First-principles data

CaFe$_{5}$As$_{3}$ (space group P2$_{1}$/m, No. 11) | r2SCAN | volume per atom: 15.2 Å³/atom; vs measured: volume = 14.78 Å³/atom (293 K, diffraction)
Mn$_{16}$PdCr$_{7}$O$_{32}$ (space group P-1, No. 2) | HSE06 | volume per atom: 10.9 Å³/atom